Calculated properties

Compound, Space group, Functional, Result, measured
tetragonal Cs2Rb3Li2F7 (cesium rubidium lithium fluoride), I4/mmm, DFT-HSE06, calculated lowest direct bandgap 7.81 eV, -
rhombohedral Hg2NiWO6 (mercury nickel tungsten oxide), R3, DFT-r2SCAN, calculated lowest direct bandgap 0.86 eV, -
cubic caesium hafnium iodide, Fm-3m, DFT-HSE06, calculated lowest direct bandgap 3.05 eV, -
tetragonal Li2SrSnS4 (lithium strontium tin sulfide), I-42m, DFT-HSE06, calculated lowest direct bandgap 3.66 eV, "band gap 3.1 eV (powder, optical absorption edge)"
LiVO2, I41/amd, r2SCAN+U, calculated lowest direct bandgap 1.44 eV, -
LaRhO3, Pnma, r2SCANh, calculated lowest direct bandgap 1.73 eV; ρ_calc 7.75 g/cm3, "band gap 1.35 eV, density 7.866 g/cm³ (perovskite, from unit-cell volume)"
monoclinic Mg3WN4 (magnesium tungsten nitride), P2/c, DFT-HSE06, calculated lowest direct bandgap 2.52 eV, -
rhombohedral TlSO3F, R-3m, DFT-HSE06, calculated lowest direct bandgap 5.99 eV, -
rhombohedral FeCrO3 (iron chromium oxide), R-3, DFT-r2SCAN, calculated lowest direct bandgap 0.93 eV, "FeCrO3 (alloy, R-3c): band gap 1.67 eV (diffuse reflectance at room temperature)"
tetragonal YDS, P41212, DFT-HSE06, calculated lowest direct bandgap 7.05 eV, -
orthorhombic PdGeS, Pca21, DFT-HSE06, calculated lowest direct bandgap 0.98 eV, -
Na2MgGeO4, Pc, DFT-HSE06, calculated lowest direct bandgap 5.26 eV, -